First-principles data

As measured, unstrained CuGaSe2 (I-42d) has a volume of 21.76 Å³/atom (293 K, diffraction). HSE06 gives chalcopyrite copper gallium diselenide (-1.6% [100] uniaxial strain) a volume per atom of 22.1 Å3/atom.
MACE-MPA-0 (machine-learned potential) predicts that SnSr2S3Se (space group No. 40) has a volume per atom of 28.6 Å3/atom.